First-principles data

[PBEsol] ZrNbW2N4 [Pmm2]: density of electronic states g(E) within roughly 0.2 eV on either side of the Fermi level = 0.261 states/eV per atom
[revTPSS] Mg2SSe [R-3m]: atomic volume = 19.1 Å3/atom
[HSE06] GeSnS3Se [P3m1], ε_biax = -3% in the (0001) plane (remark: doubtful: the step to a band edge, which was taken from another method's bands, may not hold here): calculated E_gap = 0.21 eV
[MACE-MPA-0+D3(BJ) (machine-learned potential)] GeHf3O8 [P-4m2]: heat of formation = -2.97 eV atom⁻¹
[HSE06@PBE] M'-type YTaO4, ε_biax = +1.6% in the (001) plane: calculated E_gap = 6.00 eV; vs measured: YTaO4 (P2/c): optical gap = 5.1 eV (at an unstated temperature, from absorption and luminescence, on a powder)
[MACE-MPA-0 (machine-learned potential)] WMo2N3 [C2/m]: atomic volume = 9.9 Å3/atom
[PBEsol] Ca2Sn [P63/mmc], fixed Ca2Ge cell: calculated E_gap = 0.00 eV; vs measured: unstrained Ca2Sn (Pnma): band gap = 0.9 eV (298 K, from conductivity slope or optical absorption edge, not stated which)
[PET-OMat-S (machine-learned potential)] In4PAsSb2 [R3m] (remark: without LO-TO splitting): top zone-centre optical mode = 284 1/cm
[r2SCAN] ScPb2NbO6 [Amm2], ε_biax = -1% in the (001) plane: length of lattice vector a = 7.982 Å, b-axis length = 5.783 Å, unit-cell edge length c = 5.993 Å, crystallographic density Dx = 7.782 g cm⁻³, mean nearest-neighbour (NN) spacing = 2.031 Å, smallest first-neighbour distance of oxygen = 1.857 Å
[PET-OMat-S (machine-learned potential)] ScAlNb2O8 [C222], ε_biax = +1.2% in the (010) plane: E_strain = 3.314 meV atom⁻¹, average of the two in-plane principal stresses (tension taken as positive) = 3.456 GPa
[PBEsol] Ag2Ni3Sn2 [C2/m], ε_biax = -1.2% in the (001) plane: atomic volume = 16.5 Å3/atom
[PBE] ordered Sn0.125Si0.375Ge0.5 [P-4m2], +0.8% uniaxial strain parallel to [001]: E_strain = 0.428 meV atom⁻¹, σ_uniaxial (tensile > 0) = 0.732 GPa